Computed values

| Compound | Space group | Method | V/N [A^3/atom] | experiment |
|---|---|---|---|---|
| monoclinic ordered Sc$_{0.6}$In$_{0.4}$N | C2/m, monoclinic | GGA-PBEsol | 11.7 | - |
| rhombohedral MoO$_{6}$Ta$_{3}$ | R3, rhombohedral | GGA-PBEsol | 11.1 | - |
| zinc blende gallium(III) antimonide | - | PET-OMat-S (machine-learned potential) | 30.0 | - |
| trigonal HfN$_{3}$TaTi | P3m1, trigonal | PET-OMAD-S (machine-learned potential) | 10.4 | - |
| Nb3S2O2 | Pm | GGA-PBEsol | 16.4 | - |
| rhombohedral Cu$_{5}$Ni$_{2}$ | R$\bar{3}$m, rhombohedral | EAM (force field) | 11.6 | - |
| Cd4STe2Se | Pmm2 | Stillinger-Weber (force field) | 29.9 | - |
| orthorhombic AsIn$_{3}$PSb | Imm2, orthorhombic | MACE-MPA-0+D3(BJ) (machine-learned potential) | 29.6 | - |
| Ga4PAs2Sb | Cm | PET-OMAD-S (machine-learned potential) | 23.3 | - |
| wurtzite AlN | P63mc | GGA-PBE | 10.7 | volume = 10.43 Å³/atom (diffraction) |
| CaHfNP | R3m | PET-OMat-S (machine-learned potential) | 16.7 | - |
| PaS2 | Fm-3m | MACE-MPA-0 (machine-learned potential) | 23.1 | - |
| tetragonal ordered Sn$_{0.5}$Ge$_{0.5}$S$_{2}$ | I4$_{1}$/a, tetragonal | MACE-MPA-0+D3(BJ) (machine-learned potential) | 23.6 | - |
| monoclinic Cd$_{2}$Hg$_{3}$MgO$_{6}$ | Cm, monoclinic | GGA-PBEsol | 16.0 | - |
| rutile germanium oxide | - | MACE-MPA-0 (machine-learned potential) | 9.7 | volume = 9.26 Å³/atom (diffraction) |
| monoclinic GeO$_{6}$Ti$_{2}$ | C2, monoclinic | GGA-PBEsol | 17.0 | - |
| orthorhombic ordered W$_{0.5}$Mo$_{0.5}$Si$_{2}$ | Cmmm, orthorhombic | MACE-MPA-0 (machine-learned potential) | 13.5 | - |
| orthorhombic GaIn$_{2}$Te$_{3}$ | Immm, orthorhombic | MACE-MPA-0 (machine-learned potential) | 29.3 | - |
| rhombohedral ordered InGa$_{0.5}$Al$_{0.5}$O$_{3}$ | R$\bar{3}$, rhombohedral | SevenNet-0+D3(BJ) (machine-learned potential) | 10.7 | - |
| hexagonal ReRu$_{3}$ | P6$_{3}$/mmc, hexagonal | SevenNet-0 (machine-learned potential) | 14.2 | - |
| orthorhombic Co$_{2}$NiRuSi$_{8}$ | Pmm2, orthorhombic | GFN1-xTB (tight binding) | 14.6 | - |
| 1T-chromium ditelluride | - | rev-vdW-DF2 | 25.2 | - |
| Y2TaNbO8 | P-1 | GGA-PBEsol | 13.0 | - |
| SnSiO4 | C2221 | PBE+D3(BJ) | 15.5 | - |